Simulation summary

PdIn [No. 166] by PBEsol → V/N 17.7 Å³/atom
ScZn$_{2}$ [No. 227] by PBEsol → V/N 16.2 Å³/atom
BeZn$_{2}$S$_{3}$ [No. 156] by r2SCAN → V/N 17.8 Å³/atom
Sn$_{2}$PbSi$_{5}$ [No. 35] by LDA → V/N 24.3 Å³/atom
LaRuC$_{2}$ [No. 38] by PET-OMat-S (machine-learned potential) → V/N 15.3 Å³/atom
Ba$_{2}$Zn$_{2}$SiSn [No. 187] by PBEsol+D3 → V/N 27.7 Å³/atom
omega-columbium [No. 191] by HSE06 → V/N 18.2 Å³/atom; vs experimental value: Nb (Im-3m): volume 18.07 Å³/atom (diffraction)
MgCuPtAl [F-43m] by OFR2 → V/N 14.2 Å³/atom
In$_{6}$N$_{2}$P$_{2}$SbAs [No. 1] by MACE-MPA-0 (machine-learned potential) → V/N 23.9 Å³/atom
tetragonal Au2MgSiTe4 [I-4] by r2SCAN → V/N 30.5 Å³/atom
La$_{4}$Zn$_{4}$AsP$_{3}$ [No. 44] by r2SCAN → V/N 21.3 Å³/atom
AgAlS2 [R-3m] by WC → V/N 19.3 Å³/atom; vs experimental value: AgAlS2 (P3m1): volume 18.14 Å³/atom (diffraction)
RbLiMg$_{3}$O$_{4}$ [No. 8] by SevenNet-l3i5+D3(BJ) (machine-learned potential) → V/N 12.7 Å³/atom
MgZnO$_{2}$ [No. 129], superlattice with a 4 + 4 repeat by PET-OMat-S (machine-learned potential) → V/N 9.9 Å³/atom
YSc$_{4}$InN$_{6}$ [No. 47] by vdW-DF3-opt2 → V/N 12.1 Å³/atom
MgInBr$_{2}$Cl [No. 123] by PBEsol → V/N 26.9 Å³/atom
LuTiGe4 [Amm2] by PBEsol (remark: doubtful: it relaxed to a cell whose proportions differ from the given one's by over 8%) → V/N 17.4 Å³/atom
Ti$_{2}$Mo$_{2}$C$_{3}$N [No. 65] by HSE12s → V/N 9.9 Å³/atom
CsAuICl [No. 8] by SevenNet-0 (machine-learned potential) (remark: doubtful: it relaxed to a cell whose proportions differ from the given one's by over 8%) → V/N 59.7 Å³/atom
Ru$_{3}$Si [No. 225] by PET-OMat-S (machine-learned potential) → V/N 13.7 Å³/atom
RhPdCuAl [No. 216], +3% equibiaxial strain in (111) by vdW-DF-cx → V/N 13.7 Å³/atom
Fe$_{4}$AsP [No. 74] by r2SCAN (remark: not the ground state; doubtful) → V/N 13.0 Å³/atom
AgInSnTe4 [I-4] by MACE-MPA-0+D3(BJ) (machine-learned potential) → V/N 33.4 Å³/atom
carbon diselenide (CSe$_{2}$) [No. 64], P = 1.5 GPa by PBEsol+D3(BJ) (remark: doubtful: it relaxed to a cell whose proportions differ from the given one's by over 8%) → V/N 22.5 Å³/atom
AlNb$_{2}$W$_{3}$ [No. 10] by HSE06 → V/N 16.3 Å³/atom
Sc$_{2}$Zr$_{2}$Cu [No. 139] by PBEsol → V/N 20.1 Å³/atom
Gadox (Gd$_{2}$O$_{2}$S) by MACE-MPA-0 (machine-learned potential) → V/N 17.3 Å³/atom; vs experimental value: volume 17.15 Å³/atom (293 K, diffraction)
GaN [R3m] by vdW-DF-cx → V/N 11.7 Å³/atom; vs experimental value: GaN (P63mc): volume 11.52 Å³/atom (diffraction)
Mo$_{6}$B$_{2}$Ge [No. 149] by MS-PBEl → V/N 14.9 Å³/atom
LiAgMoO4 [I-4] by LDA → V/N 14.5 Å³/atom
V$_{2}$Ag [No. 69] by HSE12s → V/N 14.5 Å³/atom
Hf$_{3}$Sn [No. 194] by r2SCAN → V/N 21.5 Å³/atom